Computed values

* ZrSnO4 [Cmmm]: DFT (PBEsol) lowest optical phonon at the zone centre (negative if imaginary) 116.0 cm⁻¹
* cubic HfSiO₄ [F-43m, No. 216]: DFT (r2SCAN) volume 23 Å³/atom; vs experimental value: HfSiO4 (I41/amd): volume 10.73 Å³/atom (diffraction)